crystal  space group  case  measured  theory  average volume per atom [Å3/atom]
Cd3Se2Te  P3m1  ε_biax = +3% in the (0001) plane  -  SevenNet-0 (machine-learned potential)  33.0
ordered Ge0.375Si0.625  P-4m2  ε_biax = +1.2% in the (110) plane  -  rev-vdW-DF2  21.8
SnP  R3m  -  -  r²SCAN+rVV10  26.6
ordered Na1.5Li0.5SnO3  P1  -  -  DFT (PBEsol)  14.1
ZnNaCs2F6  Fm-3m  4 GPa  -  optPBE-vdW  15.8
NbTa2AsP2  Amm2  uniaxial strain ∥ [001]: -1%  -  DFT (r2SCAN)  16.3
ordered Sr2LaAl0.5In0.5O  I4/mmm  -  -  HISS  26.9
CuNi2Zr  I4/mmm  -  -  LAK  14.0
CuTaMg2  I4/mmm  -  -  PET-OMat-S (machine-learned potential)  17.4
Cr3Ti  Immm  -  -  r²SCAN+rVV10  12.3
FeAl  Pm-3m  -  volume 12.32 Å³/atom (diffraction)  SevenNet-l3i5 (machine-learned potential)  11.8
ordered Sc0.25In0.5Al0.25N  C2/m  -  -  DFT (r2SCAN)  11.3
BSi2As  I-42d  ε_biax = +0.5% in the (100) plane  -  hybrid DFT (HSE06)  16.3
Sn2HfSc3N2  P3m1  -  -  DFT (r2SCAN)  16.8
epsilon-SnAg3  -  -  volume 18.49 Å³/atom (diffraction)  MS-B86bl  18.6
SnOsNbLi  F-43m  -  -  MACE-MPA-0+D3(BJ) (machine-learned potential)  15.4
As4Se2S  R-3m  1.5 GPa  -  rVV10  22.6
TiTlLiF6  P312  -  -  DFT (PBEsol)  15.8
PuCl3  P63/m  ε_biax = +3% in the (0001) plane  unstrained PuCl3 (P63/m): volume 24.99 Å³/atom (diffraction)  PET-OMat-S (machine-learned potential)  26.5
In2KCs2I5  C2/m  -  -  N12  49.4
ordered CaS0.5Te0.5  R3m  -  -  AM05  27.1
TiZnIn2  P4/mmm  -  -  rMS-RPBEl  18.6
Pt2AgGa  P4/mmm  -  -  r²SCAN+SOC  15.4
ZnBaOTe  P3m1  -  -  HISS+SOC  25.6